We ran DFT (PBEsol) on Si2CO6 in C2 and found that its lattice constant a is 7.565 Å, its lattice parameter b is 4.846 Å and its lattice parameter c is 5.096 Å.

When YScInAlO6 in R3 is calculated with DFT-LDA, the electron band mass is 0.46 m0.

We ran revPBE+D3(BJ) on alpha-PbO in P4/nmm and found that its theoretical energy gap is 1.32 eV. Experimentally, it has a band gap of 1.94 eV (an indirect gap, at 300 K, by optical absorption, on a single crystal).

When AlIn3Sb4 in P-43m is calculated with r2SCAN meta-GGA, the V/N is 33.7 A^3/atom.

We ran HSE06@PBE on Ca3S2Se in P-6m2 and found that its theoretical Eg (direct) is 3.758 eV.

We ran vdW-DF on zincblende cadmium oxide and found that its B0 is 87 GPa. In experiments on CdO (Fm-3m), the bulk modulus is 150 GPa (powder, high-pressure X-ray diffraction).

When a sheet of tungsten dichloride dioxide in Pmc2_1 (2-layer slab) is calculated with rev-vdW-DF2, the IP is 8.12 eV.

We ran DFT (PBE) on IrPtSi2(0 1 0) in Pmc2_1 (t_film = 6.1 Å) and found that its E_surf is 1.76 J/m².

We ran optB88-vdW on a sheet of Bi3SbSeTe5 in Cm (1 ML) (remark: doubtful) and found that its IP is 5.31 eV.

When the neutral point defect V_N (site 5 of 8) in ScB7N8 in Cm (calculated in a cell of 48 atoms) is calculated with DFT (PBE) (remark: doubtful), the cell spin magnetic moment is 0.333 μB and the largest atomic spin magnetic moment is 0.130 μB.

When Sn substituting for Si (next to 3 Ni and 6 Pd) in PdNiSi in P31m (1 in 9) is calculated with DFT-LDA, the lattice constant a is 6.094 Å, the lattice parameter c is 3.448 Å, the average distance from the impurity site to the 9 nearest atoms is 2.585 Å and the lattice volume change on a per-atom basis is 2.748 %.

When cobalt ditelluride(0 1 0) in Pnnm (t_film = 18.6 Å) is calculated with PET-MAD-S 1.6 (machine-learned potential), the E_surf is 0.37 J/m².